r²SCAN predicts that Pd_Al in zinc blende AlP (No. 216) (1 in every 27 substituted) has a lattice parameter a of 5.477 Å, an average of the 4 shortest interatomic distances from the doping site of 2.373 Å and a lattice volume change on a per-atom basis of -0.157 %. GGA-PBEsol predicts that orthorhombic PbSnS₂ (No. 59) has a lattice parameter a of 4.099 Å, a lattice parameter b of 5.829 Å, a unit-cell parameter c of 8.215 Å, a density of 6.600 g cm⁻³, an average nearest-neighbour interatomic distance of 2.872 Å and a shortest interatomic distance of 2.852 Å. Measurements on PbSnS2 (teallite, Pnma) find a density of 6.501 g/cm³. r²SCAN predicts that tetragonal Ni₂HfGe₂ (No. 139) has a lattice parameter a of 3.812 Å, a unit-cell parameter c of 9.936 Å, a density of 10.14 g cm⁻³, an average nearest-neighbour interatomic distance of 2.430 Å and a shortest interatomic distance of 2.300 Å. r²SCAN predicts that orthorhombic Fr₂CdSe₂ (No. 72) has a lattice parameter a of 7.759 Å, a lattice parameter b of 14.86 Å and a unit-cell parameter c of 7.061 Å. r²SCAN predicts that Sr_Y in monoclinic YP₅ (No. 11) (1 in every 6 substituted) has a lattice parameter a of 4.984 Å, a lattice parameter b of 9.471 Å, a unit-cell parameter c of 5.408 Å, an average of the 8 shortest interatomic distances from the doping site of 3.131 Å and a lattice volume change on a per-atom basis of 1.400 %. r²SCAN predicts that Ag3Zn3Al (P63/m) has a lattice parameter a of 7.486 Å, a unit-cell parameter c of 4.476 Å, a density of 8.358 g cm⁻³, an average nearest-neighbour interatomic distance of 2.751 Å and a shortest interatomic distance of 2.744 Å. r²SCAN predicts that N substituting for C (site 2 of 2) in Si8C7Ge (F-43m) (1 in 28) has a lattice parameter a of 9.019 Å, an average of the 4 shortest interatomic distances from the doping site of 1.984 Å and a lattice volume change on a per-atom basis of -0.307 %. r²SCAN gives Fe_Sn in alpha-Sn (doped with 6.25% iron) a lattice parameter a of 6.501 Å, an average of the 4 shortest interatomic distances from the doping site of 2.663 Å and a lattice volume change on a per-atom basis of -2.941 %. r2SCAN+rVV10 predicts that trigonal InSiTe₃ (No. 162) has a lattice parameter a of 7.084 Å, a unit-cell parameter c of 7.226 Å, a density of 5.559 g cm⁻³, an average nearest-neighbour interatomic distance of 2.572 Å and a mean bond length at the Si site for 4-fold coordination of 2.461 Å. r²SCAN gives Nb_Ti in hexagonal Ti₃Se₄ (No. 176) (1 in every 12 substituted) a lattice parameter a of 9.899 Å, a unit-cell parameter c of 3.587 Å, an average of the 6 shortest interatomic distances from the doping site of 2.632 Å and a lattice volume change on a per-atom basis of 0.182 %. r²SCAN gives Bi substituting for Ti in Ti6N2O (P-31m) (5.56% Bi) a lattice parameter a of 5.186 Å, a unit-cell parameter c of 4.897 Å, an average of the 3 shortest interatomic distances from the doping site of 2.604 Å and a lattice volume change on a per-atom basis of 3.401 %. r²SCAN gives cubic PdCu₄Sb (No. 216) a lattice parameter a of 6.914 Å. r²SCAN gives tetragonal RuCuAl₃ (No. 107) a lattice parameter a of 3.123 Å and a unit-cell parameter c of 13.87 Å. r²SCAN gives Mg substituting for In (site 1 of 2) in In3AlAs4 (Amm2) (1 in 12) a lattice parameter a of 4.225 Å, a lattice parameter b of 8.478 Å, a unit-cell parameter c of 11.99 Å, an average of the 4 shortest interatomic distances from the doping site of 2.588 Å and a lattice volume change on a per-atom basis of -0.514 %. r²SCAN gives orthorhombic Fe₅PtPdNi (No. 25) a lattice parameter a of 3.604 Å, a lattice parameter b of 3.755 Å and a unit-cell parameter c of 7.573 Å. r²SCAN predicts that monoclinic Ni₃Se₄O₁₀Cl₂ (No. 12) (remark: not the ground state) has a lattice parameter a of 7.254 Å, a lattice parameter b of 13.79 Å and a unit-cell parameter c of 5.753 Å. In experiments on Ni3Se4O10Cl2 (C2/m), a = 7.17, b = 13.7, c = 5.63 Å (powder, rotation electron diffraction, on the paper's own axes). r²SCAN predicts that In substituting for B (site 3 of 4) in YMoB4 (Pbam) (1 in 32) has a lattice parameter a of 6.121 Å, a lattice parameter b of 11.80 Å, a unit-cell parameter c of 3.646 Å, an average of the 3 shortest interatomic distances from the doping site of 2.135 Å and a lattice volume change on a per-atom basis of 3.693 %. r²SCAN gives Cd_Zn in monoclinic Cu₂ZnSnO₄ (No. 12) (1 in every 4 substituted) a lattice parameter a of 11.72 Å, a lattice parameter b of 3.185 Å, a unit-cell parameter c of 5.569 Å, an average of the 6 shortest interatomic distances from the doping site of 2.281 Å and a lattice volume change on a per-atom basis of 2.888 %. r²SCAN gives CaPd12 (P6/mmm) a lattice parameter a of 5.234 Å and a unit-cell parameter c of 9.010 Å. r²SCAN gives monoclinic Y₅S₆ (No. 12) a lattice parameter a of 6.767 Å, a lattice parameter b of 11.70 Å and a unit-cell parameter c of 6.738 Å. r²SCAN predicts that tetragonal Sr₈Ag (No. 139) has a lattice parameter a of 14.07 Å, a unit-cell parameter c of 4.487 Å, a density of 3.024 g cm⁻³, an average nearest-neighbour interatomic distance of 3.804 Å and a shortest interatomic distance of 3.673 Å. r²SCAN gives Sc_Ta (next to 7 Mo and 1 W) in orthorhombic Ta₆WMo₅ (No. 71) (doped with 16.7% scandium) a lattice parameter a of 4.557 Å, a lattice parameter b of 6.469 Å, a unit-cell parameter c of 13.73 Å, an average of the 8 shortest interatomic distances from the doping site of 2.835 Å and a lattice volume change on a per-atom basis of 1.203 %. r²SCAN predicts that cubic PdCuAl₂ (No. 225) has a lattice parameter a of 6.015 Å. r²SCAN gives monoclinic Cd₃Hg₄Te₇ (No. 8) a lattice parameter a of 33.14 Å, a lattice parameter b of 4.648 Å and a unit-cell parameter c of 6.563 Å. r²SCAN gives tetragonal YMn₂Ge₂ (No. 139) a lattice parameter a of 4.082 Å and a unit-cell parameter c of 10.98 Å. As measured, YMn2Ge2 (I4/mmm) has a = 3.995, c = 10.886 Å (CeAl2Ga2 type). r²SCAN gives In substituting for Ag in Ag2O3 (Fdd2) (1 in 12) a lattice parameter a of 10.54 Å, a lattice parameter b of 12.94 Å, a unit-cell parameter c of 3.687 Å, an average of the 4 shortest interatomic distances from the doping site of 2.148 Å and a lattice volume change on a per-atom basis of 0.450 %. r²SCAN predicts that monoclinic Rb₃KCu₂P₂ (No. 6) has a lattice parameter a of 6.207 Å, a lattice parameter b of 5.916 Å and a unit-cell parameter c of 6.516 Å. HSE gives Sb_Mg in wurtzite-derived Mg₂PN₃ (doped with 12.5% antimony) a lattice parameter a of 9.768 Å, a lattice parameter b of 5.736 Å, a unit-cell parameter c of 4.835 Å, an average of the 4 shortest interatomic distances from the doping site of 2.438 Å and a lattice volume change on a per-atom basis of 5.033 %. r²SCAN predicts that monoclinic Zr₂Co₂Al (No. 12) has a lattice parameter a of 8.533 Å, a lattice parameter b of 5.231 Å, a unit-cell parameter c of 4.017 Å, a density of 6.870 g cm⁻³, an average nearest-neighbour interatomic distance of 2.513 Å and a mean bond length at the Al site for 4-fold coordination of 2.452 Å. r²SCAN predicts that monoclinic TiSi₂C₃ (No. 8) has a lattice parameter a of 16.64 Å, a lattice parameter b of 3.169 Å and a unit-cell parameter c of 5.101 Å. r²SCAN gives Bi_Sb in hexagonal SrPdSb (No. 194) (1 in every 8 substituted) a lattice parameter a of 4.553 Å, a unit-cell parameter c of 9.208 Å, an average of the 3 shortest interatomic distances from the doping site of 2.701 Å and a lattice volume change on a per-atom basis of 0.692 %. r²SCAN gives Ga_Au in tetragonal CrPt₆Au (No. 123) (1 in every 4 substituted) a lattice parameter a of 3.916 Å, a unit-cell parameter c of 7.920 Å, an average of the 12 shortest interatomic distances from the doping site of 2.781 Å and a lattice volume change on a per-atom basis of -0.627 %.